[HSE] ordered Na0.2Li0.8F (space group I4/m, no. 87): calculated smallest direct band-gap energy Eg,dir = 10.60 eV
[r²SCAN] Gd2Y3P4 (space group C2/m): ΔEf = -1.62 eV/atom
[GGA-PBEsol] alpha-V2O5: cell volume per atom = 12.7 Å^3/atom [measured: volume 12.80 Å³/atom (292 K, diffraction)]
[GGA-PBE] Mg3Ti2B10 (space group Cmmm, no. 65): modulus of rigidity = 175 GPa, E-modulus = 399 GPa
[r2SCAN+rVV10] Cs5S2Cl (space group P2_1/c, no. 14): magnetization M = 0.00 μB per atom
[DD-r2SCANH with spin-orbit coupling] Sr2PbTeO6 (space group C2/m): bandgap difference (lowest direct − fundamental, DD-r2SCANH) = 0.73 eV
[an optimally tuned hybrid (PBE-based)] Li2SrSnSe4 (space group I-42m, no. 121): tuned fraction of short-range exact exchange = 35.0 %, Wannier spread Ω of the orbital used for tuning = 2.47 Å²
[DD-RSH-CAM with spin-orbit coupling] BaSrAsI (space group R3m, no. 160): calculated minimum direct energy gap less the fundamental gap with the dielectric-dependent range-separated hybrid DD-RSH-CAM = 0.11 eV
[r²SCAN] NaScHfO4 (space group Cmc21): cell volume per atom = 12.1 Å^3/atom
[r²SCAN] CsLaZnTe3 (space group Cmcm, no. 63): ρ = 5.01 g/cm3, signed distance to the hull of all other phases (positive above) = -5 meV atom⁻¹, E_coh per atom = 3.52 eV/atom [measured: density 5.248 g/cm³ (orthorhombic, 153 K, calculated from X-ray cell)]
[HSE] K2OsO4 (space group P-62m, no. 189): max. atomic moment = 0.72 Bohr magnetons, saturation magnetic polarisation Js = 0.00 T
[r²SCAN] Y2Au5In3 (space group R-3m, no. 166): bulk modulus B0 = 96 GPa